Relaxed structures from a DFT study of C on Ce's site in CeO2 (Fm-3m)

They can include metastable forms and reference structures, such as a clean host or a free molecule. Learned potentials proposed many of the starting structures, and made any amorphous part.

A periodic cell (CCe19O40, charge -2), relaxed in r2SCAN with forces of up to 0.31 eV/Å left:
60
Lattice="-2.7188 5.4377 8.1565 8.1565 5.4377 2.7188 -8.1565 5.4377 -2.7188" pbc="T T T"
O -6.671 6.95 -1.21
C -0.748 0.698 0.005
Ce -2.851 2.83 -0.017
Ce -5.503 5.46 -0.029
Ce -2.709 8.157 0
O -4.133 4.11 1.324
O -1.357 6.713 1.321
O 1.355 6.775 1.323
O -1.413 3.991 1.355
O 1.307 4.122 1.38
O 3.996 4.106 1.385
O -6.813 6.809 1.424
O -4.087 6.826 1.421
O -4.155 9.55 1.359
O -1.538 9.345 1.513
O 1.461 9.403 1.491
Ce 0.055 2.744 2.739
Ce -2.722 5.443 2.717
Ce 2.701 5.458 2.718
Ce 0.01 8.188 2.672
Ce -2.736 10.797 2.726
Ce -5.445 8.149 2.756
O 6.906 6.653 3.809
O -9.398 9.396 3.941
O -1.377 4.115 4.035
O -1.375 6.812 4.008
O -1.359 12.248 3.954
O 1.336 4.074 4.09
O 1.378 6.811 4.07
O 4.123 6.825 4.094
O -6.742 9.511 4.086
O -4.036 9.491 4.06
O -1.345 9.537 4.146
O 1.332 9.539 4.135
O -4.07 12.218 4.081
O -4.091 6.783 4.22
Ce -2.627 8.147 5.436
Ce 2.705 8.145 5.44
Ce -5.414 10.88 5.429
Ce -2.715 13.616 5.444
Ce -0.033 5.433 5.465
Ce -0.004 10.886 5.451
O -1.216 6.93 6.652
O 4.071 9.517 6.718
O 1.406 6.77 6.807
O -4.088 9.415 6.774
O -1.365 9.54 6.835
O 1.359 9.485 6.823
O -6.793 9.572 6.766
O -6.748 12.244 6.797
O -4.052 12.151 6.797
O -1.379 12.207 6.758
O 1.346 12.211 6.812
O -3.966 6.638 7.066
Ce -2.731 10.852 8.148
Ce -0.059 13.637 8.139
Ce -0.026 8.117 8.172
Ce 2.684 10.787 8.155
O 3.896 9.334 9.343
O 1.391 12.264 9.519
